compound & symmetry & system & theory & remark & result & measured \\
\hline
Cd2Hg2ZnTe5 & R3m & - & GGA-PBE & - & a 4.631 angstrom; c-axis lattice parameter 56.75 angstrom; ρ 6.284 g/cm³; average distance from each atom to its closest neighbor 2.812 angstrom; shortest Cd nearest-neighbour distance 2.852 angstrom; longest Cd bond length in the first coordination shell 2.867 angstrom & - \\
MoSSe & P-6m2 & -1% uniaxial strain along [11-20] & DFT-LDA & - & direction-averaged hole mass mh (harmonic mean) 0.836 m_e; energy difference ΔE with respect to the unstrained lattice 1.239 meV per atom; uniaxial stress (+ tensile, − compressive) -2.134 GPa & - \\
half-Heusler YNiBi & F-43m & - & GGA-PBEsol & without LO-TO splitting & highest optical phonon frequency at Γ 185 cm⁻¹ & - \\
Ce1 Ir5 & P6/mmm & - & r²SCAN & - & ρ 17.59 g/cm³; average distance from each atom to its closest neighbor 2.704 angstrom; a 5.261 angstrom; c-axis lattice parameter 4.337 angstrom; mean bond length between the Ce site and its 18 nearest neighbours 3.285 angstrom & a = 5.282, c = 4.328 Å (diffraction) \\
FeAsI & Pmn21 & - & PBEsol+U & - & lowest zone-center optical phonon frequency (negative if imaginary) 113.1 cm⁻¹ & - \\
zinc silicon nitride (ZnSiN₂) & P6̄m2 & - & GGA-PBE & - & near-Fermi-level density of states (DOS, window half-width ≈ 0.2 eV) 0.091 states/eV per atom & - \\
hexagonal-diamond germanium & - & at a pressure of 3 GPa & AM05 & - & atomic volume 22 Å³/atom & Ge (Fd-3m) at ambient pressure: volume = 22.64 Å³/atom (298 K, diffraction) \\
Hg3SnS2Te2 & P4/mmm & - & HSE & - & calculated E_gap 0.0 eV & - \\
Co4GeSi3 & P21 & +2.4% uniaxial strain along [010] & r2SCAN+rVV10 & - & calculated E_gap 0.0 eV & - \\
lithium cobalt oxide (LiCoO₂) & P4/mmm & - & r²SCAN & - & total magnetic moment per atom 0.8 μB per atom & - \\
Cu2 Na1 O12 V6 & P3̄ & - & PBE+U & - & highest spin magnetic moment among all atomic sites 1.710 μB & - \\
Co3 Fe4 Ni1 & Cmmm & - & MACE-MPA-0 (machine-learned potential) & - & lowest zone-center optical phonon frequency (negative if imaginary) 119.7 cm⁻¹ & - \\